First-principles data

HSE06@PBE predicts that HfO₆SiZr [#3] has a calculated smallest direct gap of 6.475 eV.
vdW-DF-cx gives cubic perovskite BaO₃Zr (-2.4% strain along the [110] axis, no transverse cell relaxation) (remark: doubtful) a hole mass (harmonic mean over directions) of 1.164 m_e.
GLLB-SC gives a nanosheet of Bi₂S₃ (in-plane εxx = εyy = -2%) a hole mass (harmonic mean over directions) of 0.570 m_e.
PBE gives CoMnP₂V₂ [#160] a formation energy of -0.66 eV/atom.
rSCAN gives HfO₈SiZr₂ [#47] a hole mass (harmonic mean over directions) of 2.497 m_e.
PET-OMAD-S (machine-learned potential) predicts that BiGeInTe₄ [#119] has a lowest optical phonon at the zone centre (negative if imaginary) of -84.57 cm⁻¹.
PET-OMat-S (machine-learned potential) gives O₂Ru [#136] (at 3 GPa) a lowest optical phonon at the zone centre (negative if imaginary) of 193.0 cm⁻¹.
optB88-vdW gives ReSSe [#187] a density of states within about 0.2 eV of the Fermi level of 1.046 states/eV per atom.
PBEsol predicts that Ge₃N₈Si₃ [#146] (+1.5% strain along the [0001] axis, no transverse cell relaxation) (remark: doubtful) has a hole mass (harmonic mean over directions) of 1.329 m_e and an energy relative to the unstrained cell of 3.211 meV/atom.
r2SCAN predicts that FeMnNiPt [#47] (remark: doubtful: it includes the strain energy of another functional's geometry) has a formation energy of -0.31 eV/atom.
PBEsol predicts that Cd2SSe [P4/mmm] has a volume of 21.1 Å³/atom.
rVV10 gives GeSbScSe₅Sn [#156] ((0001) biaxial strain, ε∥ = +2%, ε⊥ = 0) a mean distance to the nearest neighbour of 2.848 Å, a shortest distance from Ge to its first shell of neighbours of 2.844 Å and a longest distance from Ge to its first shell of neighbours of 2.995 Å.
r2SCAN gives CsCl-type CoSi [Pm-3m] (at 1.5 GPa) a density of states within about 0.2 eV of the Fermi level of 0.414 states/eV per atom, a mean Fermi velocity of 3.153 10⁵ m/s, a spin polarisation near the Fermi level of -54.97 % and a largest spin moment on one atom of 0.915 μB.
r2SCAN predicts that CoRhNiAl3 [P4mm] (on the lattice of IrRhNiAl3) has a density of states within about 0.2 eV of the Fermi level of 0.306 states/eV per atom, a spin polarisation near the Fermi level of 15.08 % and a largest spin moment on one atom of 0.904 μB.
Stillinger-Weber (force field) predicts that wurtzite CdS [P63mc] has a volume of 24.8 Å³/atom. Experimentally, it has a volume of 25.12 Å³/atom (diffraction).
PBE+D3(BJ) gives AlAsBN [#187] (+1% (0001) biaxial strain) a volume of 15.4 Å³/atom.